Calculated properties

LDA gives Mg1 S5 Zn4 (No. 160) a calculated direct band gap of 2.199 eV.
Experimentally, bulk CdSnO3 (ilmenite, R-3) has a band gap of 3.07 eV. AM05 predicts that an ilmenite CdSnO3(11-20) slab (No. 148) (5.5 Å thick film) has a calculated direct band gap of 1.414 eV.
HSE06@PBE predicts that a Cd2 Mg1 S3(11-20) slab (No. 156) (6.1 Å thick film) has a calculated direct band gap of 3.147 eV.
Experiment gives bulk Mg3 P2 (Ia-3) a band gap of 1.6 eV (approximate value). HSE06@PBE predicts that a Mg3 P2(11-20) slab (No. 164) (6.2 Å thick film) has a calculated direct band gap of 1.334 eV.
PBE+D3 predicts that an Al2 As5 In3(100) slab (No. 44) (8.4 Å thick film) has a calculated direct band gap of 1.250 eV.
PBE gives the (100) surface of LaTaO4 (I-4m2) (4.0 Å film) a calculated direct band gap of 4.409 eV.
HSE06@PBE predicts that WMoO6 (Pm) has a calculated direct band gap of 3.982 eV.
In experiments on Cu2GeS3 (Cc), the band gap is 1.65 eV (powder, 295 K, quantum-efficiency edge). HSEsol predicts that monoclinic Cu2GeS3 has a calculated direct band gap of 1.210 eV.
HSEsol gives a Sb2 Se5 Sn2(010) slab (No. 8) (11.8 Å thick film) a calculated direct band gap of 1.525 eV.
PBE+D3 gives a β-Ge3N4(0001) slab (6.2 Å thick film) a calculated direct band gap of 0.989 eV.
HSE06@PBE predicts that an atomically thin sheet of Mo1 Se1 Te1 (No. 160) (thickness of 2 layers) has a calculated direct band gap of 1.325 eV.
HSE06@PBE predicts that the (001) surface of GeSi2 (C2/m) (19.2 Å film, hydrogen-capped) has a calculated direct band gap of 1.474 eV.
PBE predicts that a slab model of the (110) surface of Al1 Sb1 (thickness of about 13 Å, with substitution of the outermost Sb by P) has a calculated direct band gap of 0.564 eV.
PBE+D3(BJ) gives K4OI2 (I4/mmm) a calculated direct band gap of 1.318 eV.
HSE06@PBE predicts that a Cd1 Li4 P2(11-20) slab (No. 166) (6.6 Å thick film) has a calculated direct band gap of 1.741 eV.
HSE06@PBE gives a Si3 Sn1(100) slab (No. 10) (11.4 Å thick hydrogen-passivated film) a calculated direct band gap of 1.250 eV.
WC gives a Ge1 O4 Sn1(010) slab (No. 65) (13.1 Å thick film) a calculated direct band gap of 0.884 eV.
When Ge1 Mg1 N2 (Pna21) is measured, the band gap is 4.28 eV (film, optical transmittance). HSE06 gives Ge1 Mg1 N2 (No. 156) a calculated direct band gap of 1.363 eV.
HSE06@PBE gives the (100) surface of InGaTe5 (I-4) (7.9 Å film) a calculated direct band gap of 1.884 eV.
HSE06 gives Fe1 S1 Te1 (No. 31) a calculated direct band gap of 1.412 eV.
PBE+D3(BJ) predicts that Bi1 Br6 Sb1 (No. 146) has a calculated direct band gap of 2.382 eV.
PBEsol predicts that a Mg1 S3 Zn2(11-20) slab (No. 160) (7.7 Å thick film) has a calculated direct band gap of 2.835 eV.
LDA predicts that an Al1 Li4 O6 Ta1(010) slab (No. 38) (5.2 Å thick film) has a calculated direct band gap of 3.141 eV.
Experiment gives bulk MgF2 (P42/mnm) a band gap of 12.0 eV. PBE0 gives the (110) surface of rutile MgF2 (P42/mnm) (13.1 Å film) a calculated direct band gap of 8.982 eV.
HSE06@PBE predicts that the (110) surface of double perovskite Cs2AgInF6 (Fm-3m) (12.7 Å film) has a calculated direct band gap of 4.166 eV.
PBEsol gives an As1 In2 P1(11-20) slab (No. 160) (8.6 Å thick film) a calculated direct band gap of 0.962 eV.
In experiments on La2O3 (C-form, Ia-3), the optical gap is 5.6 eV (film, onset of strong absorption, UV absorption edge). PBEsol gives the (0001) surface of hexagonal La2O3 (P-3m1) (18.1 Å film) a calculated direct band gap of 3.971 eV.
HSE06@PBE gives an Au2 Br3 Cl3 Cs2(110) slab (No. 42) (8.0 Å thick film) (remark: doubtful: the k-mesh, or the interpolation on it, may be too coarse) a calculated direct band gap of 2.412 eV.
PBEsol gives a Cd2 F6 Hg1(100) slab (No. 71) (3.8 Å thick film) a calculated direct band gap of 2.429 eV.
HSE06@PBE gives Si1 Sn1 (No. 186) a calculated direct band gap of 0.626 eV.
PBEsol predicts that the (10-10) surface of Zn6As3BrCl2 (P31m) (6.2 Å film) has a calculated direct band gap of 1.495 eV.
PBE gives a zincblende SiGe(110) slab (7.9 Å thick hydrogen-passivated film) a calculated direct band gap of 1.268 eV.